Measurements on Mo (Im-3m) find a shear modulus of 120 GPa (bcc), a Young's modulus of 320 GPa (fiber), a Poisson's ratio of 0.32 (isotropic), a C11 of 460 GPa (bcc, single crystal, 298 K) and a C12 of 176 GPa (bcc, single crystal, 298 K). According to DFT-HSE06, Mo [Im-3m] has an isotropic modulus of rigidity of 146 GPa, an isotropic Young's modulus of 374 GPa, an effective isotropic Poisson ratio of 0.286, an elastic stiffness coefficient c11 of 541 GPa, an elastic stiffness coefficient c12 of 166 GPa and an elastic stiffness coefficient c13 of 166 GPa.
Experimentally, Ca2InNbO6 (P21/c) has a volume of 12.52 Å³/atom (diffraction). At the DFT-HSE06 level, double perovskite Ca2InNbO6 shows a cell volume per atom of 12.4 A^3/atom.
Experimentally, GaV4S8 (F-43m) has a band gap of 0.26 eV (cubic lacunar spinel, single crystal, 300 K, infrared reflectivity). According to PBE0, GaV4S8 [F-43m] has a calculated smallest direct gap of 1.83 eV.
When BeH2 (Ibam) is measured, the volume is 8.09 Å³/atom (diffraction). At the PET-OMat (a learned potential that was trained on PBE), at its own relaxed structure and not DFT's level, alpha-BeH2 [Ibam] shows a cell volume per atom of 7.8 A^3/atom.
In experiments on TlCl (Pm-3m), the volume is 29.68 Å³/atom (diffraction). At the vdW-DF3-opt2 level, TlCl [Pm-3m] shows a cell volume per atom of 27.6 A^3/atom.
According to r²SCAN+D3, alamosite (PbSiO3) has a calculated energy gap of 3.49 eV.
As measured, Cu3 K1 S2 (C2/m) has a = 14.773, b = 3.946, c = 8.182 Å (single crystal, X-ray diffraction, on the paper's own axes). According to rev-vdW-DF2, Cu3 K1 S2 [C2/m, #12] has an a-axis lattice constant of 14.547 Å, a cell parameter along the b axis of 3.883 Å, a cell length c of 8.207 Å and a crystallographic angle β of 113.40 deg.
Measurements on UO2 (Fm-3m) find a shear modulus of 83 GPa (293 K), a Young's modulus of 204.7 GPa (ceramic, ultrasonic measurement), a Poisson's ratio of 0.302 (ceramic, density 10.37 g/cm3), a C11 of 396 GPa (fluorite, single crystal) and a C12 of 121 GPa (single crystal, 300 K). At the optB86b-vdW level, fluorite UO2 shows an isotropic modulus of rigidity of 93.6 GPa, an isotropic Young's modulus of 245 GPa, an effective isotropic Poisson ratio of 0.308, an elastic stiffness coefficient c11 of 386 GPa, an elastic stiffness coefficient c12 of 126 GPa and an elastic stiffness coefficient c13 of 126 GPa.